Calculated properties

[rev-vdW-DF2] tetragonal AlPt3 (space group P4/mbm), Hf dopant on an Al site, 1 in 8: density of states within about 0.4 eV of the Fermi energy = 0.547 states/eV per atom
[DFT (r2SCAN)] molybdenum trioxide (MoO3) (space group Cc) (remark: doubtful): average volume per atom = 13 A^3/atom [measured: MoO3 (Pnma): volume 12.69 Å³/atom (diffraction)]
[DFT (PBEsol)] PtCo4Fe (space group P6/mmm): minimum optical phonon frequency ω_min at the Γ point (imaginary modes negative) = 101.1 cm^-1
[TPSS] silver chloride (AgCl) (space group R3m), S dopant on a Cl site (site 2 of 3), 1 in 12 (remark: doubtful: the moment doesn't fit the electron count, so bands are partly filled on this k-mesh): M_tot per cell = 0.841 μ_B, maximum atom-resolved spin moment = 0.184 μ_B
[DFT (PBEsol)] monoclinic WO3 (space group P21/c), Pb substituting for W (site 2 of 2), 1 in 8 (remark: doubtful): substitution energy E_sub = 9.6 eV
[DFT (LDA)] O'3-NaNiO2 (space group C2/m), (100) surface, 7.5 Å film: vacuum work function = 5.5 eV
[PET-OMAD-S (machine-learned potential)] Sn6PdBa2(10-10) (space group P-3m1), 11.9 Å film: surface energy γ = 0.4 J/m2
[MACE-MPA-0 (machine-learned potential)] LiTi3O6 (space group R3), neutral Ti vacancy (site 3 of 3), 40-atom cell, from the pure elements: E_form = 3.5 eV